With LDA, we obtain for Sb₄S₃Se₃ [Pm, No. 6] a theoretical minimum direct energy gap of 0.906 eV. Experimentally, Sb4S3Se3 (alloy, Pnma) has a band gap of 1.33 eV (nanostructure, optical absorption). Calculations on Ga₃Al₂P₄As [Cm, No. 8] (+3% axial strain along [001] at fixed cross-section) with GLLB-SC yield a theoretical minimum direct energy gap of 2.733 eV.